DFT results

| Formula | Space group | System | Theory | Remark | Calculated bandgap energy [eV] | experiment |
|---|---|---|---|---|---|---|
| BiAuNa$_{4}$S$_{4}$ | C2/m | uniaxially strained by -3.6% along [010], zero transverse strain | PBEsol | - | 0.00 | - |
| dyscrasite (Ag$_{3}$Sb) | Pmm2 | - | PBEsol+D3(BJ) | - | 0.00 | Ag3Sb (phase not stated): band gap = 0 eV (metallic, no gap) |
| NiSr$_{2}$TeO$_{6}$ | I4/m | - | r2SCAN | not the ground state | 1.70 | NiSr2TeO6 (C2/m): band gap = 3.71 eV (powder, 298 K, diffuse reflectance) |
| GeSe | - | freestanding sheet, in-plane strain: +3%, biaxial | MS2 | - | 1.25 | - |
| zinc-blende TaC | - | - | PBE | - | 0.00 | - |
| HfRuSr$_{2}$O$_{6}$ | P4/mmm | - | HSE06 | - | 0.00 | - |
| ordered Zr$_{0.5}$Hf$_{0.5}$O$_{2}$ | P-4m2 | pressure: 9 GPa | HSE06@PBE | - | 6.27 | - |
| ordered Ba$_{0.25}$Ca$_{0.75}$O | C2/m | -2.25% (010) biaxial strain, out-of-plane dimension fixed | PBEsol | - | 2.84 | - |
| ordered Hf$_{0.5}$Zr$_{0.5}$Sn$_{2}$S$_{6}$ | - | freestanding sheet, uniaxial strain ε$_{xx}$ = +1%, x ∥ shortest lattice vector | LAK | - | 1.69 | - |
| CuAu-ordered Ga$_{0.5}$Al$_{0.5}$N | - | - | GW (G0W0 from PBE) | - | 3.82 | - |
| ordered In$_{0.25}$Ga$_{0.75}$Te$_{0.25}$Se$_{0.75}$ | P3m1 | under biaxial strain of +1.5% in the (0001) plane | r2SCAN+rVV10 | - | 0.57 | - |
| CoFeCaSb$_{2}$ | I-4m2 | - | r2SCAN | not the ground state | 0.00 | - |